ZrTiSe4 (space group P2/m), +3% biaxial strain in the (100) plane | DFT (LDA) | mean atomic volume: 23 Å^3/atom; vs expt.: unstrained ZrTiSe4 (P2/m): volume 23.13 Å³/atom (diffraction)
Tl<sub>3</sub>SbO<sub>3</sub> (space group R3m) | DFT (PBEsol) | mean atomic volume: 21 Å^3/atom
Mn<sub>3</sub>FePd<sub>3</sub>Ni (space group Imm2) | DFT (PBEsol) (remark: not the ground state) | mean atomic volume: 13 Å^3/atom
Ba<sub>2</sub>CaAs<sub>2</sub> (space group Cmc2<sub>1</sub>), +2.4% (001) biaxial strain | DFT (PBEsol) | mean atomic volume: 35 Å^3/atom
CaGe2 (space group P63mc), +2% biaxial strain in the (0001) plane | PET-MAD-S 1.6 (machine-learned potential) | mean atomic volume: 24 Å^3/atom
HfZrGe<sub>2</sub>O<sub>8</sub> (space group I-4) | MACE-MPA-0 (machine-learned potential) | mean atomic volume: 11 Å^3/atom
CoCuAl<sub>3</sub> (space group P3m1) | DFT (PBEsol) | mean atomic volume: 14 Å^3/atom
Ge2Si (space group P3m1), -1.5% uniaxial strain along [11-20] | GFN1-xTB (tight binding) | mean atomic volume: 23 Å^3/atom
gold (Au) | LAK | mean atomic volume: 19 Å^3/atom; vs expt.: volume 16.96 Å³/atom (diffraction)
tetragonal Al2 K1 Zn2 (space group I4/mmm) | DFT (LDA) | mean atomic volume: 21 Å^3/atom
WMoS<sub>2</sub>Te<sub>2</sub> (space group P-6m2) | PBE+D3(BJ) | mean atomic volume: 20 Å^3/atom
SnSi<sub>5</sub>C<sub>6</sub> (space group C2), P = 20 GPa | DFT (PBEsol) | mean atomic volume: 10 Å^3/atom
Zr<sub>2</sub>GeSiO<sub>8</sub> (space group Pm) | MACE-MPA-0 (machine-learned potential) | mean atomic volume: 11 Å^3/atom
CoPtSi<sub>2</sub> (space group P2<sub>1</sub>) | MACE-MPA-0 (machine-learned potential) | mean atomic volume: 13 Å^3/atom
Hf<sub>3</sub>Sn<sub>3</sub>N<sub>8</sub> (space group R3) | PET-OMat-S (machine-learned potential) | mean atomic volume: 16 Å^3/atom
Al<sub>2</sub>AsSb (space group R3m), -0.75% (0001) biaxial strain | PBE+D3(BJ) | mean atomic volume: 26 Å^3/atom
Hg<sub>2</sub>SbI (space group P-6m2), P = 0.5 GPa | DFT (PBE) | mean atomic volume: 31 Å^3/atom
TaNbO<sub>5</sub> (space group Pmc2<sub>1</sub>) | PW91 | mean atomic volume: 17 Å^3/atom
ZnTe (space group F-43m), +2.25% biaxial strain in the (001) plane | DFT (PBE) | mean atomic volume: 30 Å^3/atom; vs expt.: unstrained ZnTe (F-43m): volume 28.22 Å³/atom (diffraction)
disodium peroxide (NaO) (space group P-62m), -1.6% (11-20) biaxial strain | DFT (PBE) | mean atomic volume: 13 Å^3/atom; vs expt.: unstrained NaO (P-62m): volume 12.48 Å³/atom (diffraction)
PbSn (space group Pmma) | LAK | mean atomic volume: 42 Å^3/atom
GeSi4C5 (space group Cm), at 8 GPa | PET-OMat-S (machine-learned potential) | mean atomic volume: 10 Å^3/atom
TaAl<sub>5</sub> (space group R-3c), uniaxially strained by +0.75% along [0001] | DFT (PBE) | mean atomic volume: 16 Å^3/atom
HfZr<sub>2</sub>TiN<sub>4</sub> (space group C2/m), uniaxially strained by -1% along [001] | PET-MAD-S 1.6 (machine-learned potential) | mean atomic volume: 11 Å^3/atom